- rhombohedral V3Bi2 (R-3m): rev-vdW-DF2 (remark: doubtful: it includes the strain energy of another functional's geometry) formation energy from the elements 0.15 eV atom⁻¹
- monoclinic Sn2GeSe6 (C2/m), neutral selenium monovacancy (V_Se) (next to 1 Ge and 2 Sn), 27-atom cell: PBE+D3(BJ) mean radial displacement of the defect's first coordination shell (positive outward) 0.218 Å, max. displacement of host atoms 0.342 Å
- marcasite-type RuSb2 (Pnnm), neutral Ru interstitial, 24-atom cell, Sb-rich: DFT (PBE) formation energy 2.74 eV
- tetragonal anhydrous magnesium chloride (P4_2/mnm), sulfur substituting for chlorine (S_Cl), under -1% of biaxial strain in the (001) plane, 1 in 16: DFT (PBE) calculated largest gap near EF 3.261 eV, calculated E_gap (HOMO-LUMO) 1.069 eV [measured: undoped MgCl2 (R-3m): band gap 9.2 eV]
- β-InSe (P63/mmc), sheet, 3 layers: PBE+D3(BJ) calculated direct band gap 0.847 eV [measured: bulk InSe (P63/mmc): band gap 1.34 eV (single crystal, 17 K, optical absorption edge)]
- tetragonal Ba5CaN2Sb2 (I4/mmm): MACE-MPA-0+D3(BJ) (machine-learned potential) Hill shear modulus 24.79 GPa, Young's modulus (Voigt–Reuss–Hill average) 60.30 GPa, highest zone-center phonon frequency of the computed cell 289.7 1/cm, ν (Hill average) 0.216, polycrystalline P-wave velocity 3.564 km s⁻¹, transverse elastic wave velocity in the polycrystal 2.145 km s⁻¹
- rhombohedral TlBiSeTe (R3m), (11-20) surface plane, 6.6 Å film: HSE06@PBE electron affinity χ 4.01 eV
- rhombohedral ScZnInO4 (R3m), neutral scandium monovacancy (V_Sc), 28-atom cell: DFT (LDA) mean radial displacement of the defect's first coordination shell (positive outward) 0.169 Å, max. displacement of host atoms 0.420 Å
- rhombohedral AgHf2N3 (R-3m), (11-20) surface plane, 8.2 Å film: DFT (PBEsol) electron affinity χ 3.26 eV
- Ga5PAs4 (R3m), (11-20) surface, 6.0 Å film: DFT (LDA) (remark: doubtful: it includes the strain energy of another functional's geometry) surface formation energy 0.87 J/m²
- trigonal W4S5Se3 (P3m1): PBE+D3(BJ) calculated largest gap near EF 0.713 eV, calculated E_gap (HOMO-LUMO) 0.713 eV
- CuPt-type InAlP2, (11-20) surface plane, 8.0 Å film: PET-MAD-S 1.6+D3(BJ) (machine-learned potential) surface formation energy 0.94 J/m²
- AlIn2Ga3As6 (P31m), (10-10) surface, 6.1 Å film: DFT (PBEsol) mean NN distance 2.480 Å, film thickness (nucleus to nucleus) 4.470 Å, shortest interatomic contact 2.428 Å
- tetragonal Ti2FeCo (P4/mmm): DFT (PBE) (remark: doubtful: it includes the strain energy of another functional's geometry) energy of mixing ΔE_mix (reference states: TiFe and TiCo, both in space group Pm-3m) 4.014 meV per atom
- WSTe (Cm): MACE-MPA-0+D3(BJ) (machine-learned potential) cell volume per atom 21.3 Å3/atom
- tetragonal CaPd2P2 (I4/mmm), neutral phosphorus monovacancy (V_P), 25-atom cell: DFT (r2SCAN) mean radial displacement of the defect's first coordination shell (positive outward) 0.124 Å, max. displacement of host atoms 0.170 Å
- MgSnIBr5, free-standing 2D crystal: PBE+D3 (remark: doubtful: it includes the strain energy of another functional's geometry) enthalpy of mixing from the two-dimensional end members MgSnBr6 and MgSnI6 of the same structure type 2.392 meV per atom
- L12-ordered Au3Cu: DFT (PBEsol) cell volume per atom 15.6 Å3/atom [measured: volume 15.58 Å³/atom (diffraction)]
- FeCoPd (I4mm), (100) surface, 7.2 Å film: DFT (PBEsol) E_vac − EF 4.32 eV
- WGeSi (I4mm), (100) surface, 8.2 Å film: optB86b-vdW (remark: doubtful: it includes the strain energy of another functional's geometry) surface formation energy 2.53 J/m²
- tetragonal zirconium silicon selenide (P4/nmm), (100) surface plane, 7.2 Å film: PET-OMAD-S (machine-learned potential) surface formation energy 1.64 J/m²
- galena (lead monosulfide) (Fm-3m), (001) surface plane, 18.1 Å film: DFT (PBE) mean NN distance 2.788 Å, film thickness (nucleus to nucleus) 14.96 Å, shortest interatomic contact 2.760 Å
- rock-salt CaO (Fm-3m), (001) surface, 4.8 Å film: DFT (PBE) IP 3.91 eV
- In2GaAlN4 (Cm): DFT (PBE) cell volume per atom 13.4 Å3/atom